Computed values

Sn2ZrGeO8 [Cmm2, #35]
functional: SevenNet-0 (machine-learned potential)
shear modulus (Hill average): 89.13 GPa
Young's modulus (Hill average): 230.0 GPa
Poisson's ratio (Hill average): 0.290
longitudinal speed of sound in a polycrystal: 7.038 km/s
transverse speed of sound in a polycrystal: 3.828 km/s
elastic Debye temperature: 554.7 K

silicon
functional: PBEsol
shear modulus (Hill average): 61.61 GPa
Young's modulus (Hill average): 151.6 GPa
elastic constant C11: 156.4 GPa
elastic constant C12: 62.37 GPa
elastic constant C44: 73.83 GPa
lab value: shear modulus = 65 GPa (single crystal, approximate), Young's modulus = 163 GPa (single crystal, listed for {111} crack plane), C11 = 165.7 GPa (diamond cubic, single crystal, 300 K, picosecond acoustics phonon imaging), C12 = 64 GPa (cubic, single crystal, 298 K, adiabatic), C44 = 80 GPa (cubic, single crystal, 298 K, adiabatic)